Simulation summary

## Ti3WCu2 (P4/mmm)
LDA results
formation energy: -0.1 eV per atom

## ordered Sn₀.₅Ge₀.₅Se₀.₅Te₀.₅ (010) (Cc, no. 9), 8.4 Å film
HISS results
ionization energy: 5.1 eV

## Cr1 Hf2 N3 (Immm, no. 71), neutral B interstitial, 30-atom cell, from the pure elements
SevenNet-l3i5 (machine-learned potential) results
formation energy: 2.1 eV

## Ag4 Cu1 Li1 (Amm2, no. 38)
PET-MAD-S 1.6 (machine-learned potential) results
shear modulus (Hill average): 27.56 GPa
Young's modulus (Hill average): 74.23 GPa
highest zone-centre vibration of the computed cell: 316.9 cm⁻¹
Poisson's ratio (Hill average): 0.347
longitudinal speed of sound in a polycrystal: 3.682 km/s
transverse speed of sound in a polycrystal: 1.782 km/s

## Ga1 O1 P1 S3 (P1, no. 1), neutral O vacancy defect, 36-atom cell
HSE06 results
mean outward shift of the defect site's first shell of neighbours: -0.217 Å
largest shift of a host atom: 0.305 Å

## RbNa2SbO4 (I-42m), (100) surface, 11.9 Å film
r2SCAN results
electron affinity: 3.5 eV

## double perovskite Ba₂NiMoO₆ (Fm3̄m, no. 225)
PBEsol results
volume: 13 Å³ per atom
measured: volume 13.03 Å³/atom (diffraction)

## Al1 In5 N1 P5 (Cm, no. 8), neutral In vacancy defect (site 1 of 5), 24-atom cell
LDA results
remark: doubtful: the moment doesn't fit the electron count, so bands are partly filled on this k-mesh
net spin moment of the cell: 1.915 μB
largest spin moment on one atom: 0.477 μB

## Au2 In3 Pt1 Y3 (P6̄2m, no. 189)
PBEsol results
formation energy: -0.9 eV per atom

## Fe3 Hf4 Mn1 (110) (P4/mmm, no. 123), 11.0 Å film
BEEF-vdW results
density of states within about 0.2 eV of the Fermi level: 0.774 states/eV per atom
spin polarisation near the Fermi level: -41.22 %
largest spin moment on one atom: 2.798 μB

## Pb6 Se7 Sn1 (C2/m, no. 12), neutral antisite Pb on the Se sublattice (site 2 of 4), 42-atom cell, from the pure elements
r2SCAN results
formation energy: 3.1 eV

## potassium monophosphide (KP) (P2₁2₁2₁, no. 19), Te dopant on a P site (6-fold site), 1 in 16
HSE06 results
computed widest gap near the Fermi level: 1.059 eV
computed gap between filled and empty levels: 1.059 eV
net spin moment of the cell: 1 μB
largest spin moment on one atom: 0.247 μB

## Al1 As6 Ga6 P1 (R3m, no. 160), neutral Ga vacancy defect (site 3 of 6), 42-atom cell, from the pure elements
MACE-MPA-0 (machine-learned potential) results
formation energy: 2.7 eV

## 6H-Ba₄Ta₂O₉ (P6₃/m, no. 176), Mn dopant on a Ta site, 1 in 4
r2SCAN results
net spin moment of the cell: 2 μB
largest spin moment on one atom: 1.865 μB

## Cs1 In1 P2 Zn1 (010) (C2/m, no. 12), 6.2 Å film
HISS results
electron affinity: 3.4 eV

## CsMgBi (P4/nmm), (100) surface, 12.5 Å film
PET-MAD-S 1.6 (machine-learned potential) results
surface energy: 0.4 J/m²

## Pd5 Pt4 Zn4, slab model of the (110) surface, about 14 Å thick (on the ordered crystal's own axes), with Ni for the outermost Pt
HISS results
remark: doubtful
largest spin moment on one atom: 1.005 μB

## Ag1 Cu2 P1 Se4 (100) (I4̄2m, no. 121), 5.7 Å film
r2SCAN results
computed band gap: 1.6 eV

## Nb1 Ru6 Ta2 Ti3 (P4mm, no. 99), neutral Ta vacancy defect (next to 8 Ru, 4 Ta and 2 Ti), 24-atom cell, from the pure elements
vdW-DF-cx results
remark: doubtful: it includes the strain energy of another functional's geometry
formation energy: 1.7 eV

## magnesia (MgO) (P3m1, no. 156), N dopant on an O site (site 4 of 6), 1 in 24
DD-RSH-CAM results
remark: doubtful
computed widest gap near the Fermi level: 4.994 eV
measured: undoped MgO (Fm-3m): band gap 7.7 eV (approximate)

## Ag1 C1 F3 O3 S1 (R3̄, no. 148)
rev-vdW-DF2 results
hole mass (harmonic mean over directions): 2.557 m_e

## Nb1 Si2 Ta2 (100) (P4/mbm, no. 127), 13.4 Å film
LDA results
remark: doubtful: it includes the strain energy of another functional's geometry
surface energy: 2.9 J/m²

## Li2MnBr2Cl2 (Pmm2)
HSE06 results
volume: 22 Å³ per atom

## Fe1 Sc4 Te1 (001) (C2/c, no. 15), 10.1 Å film
optPBE-vdW results
remark: doubtful: it includes the strain energy of another functional's geometry
surface energy: 1.3 J/m²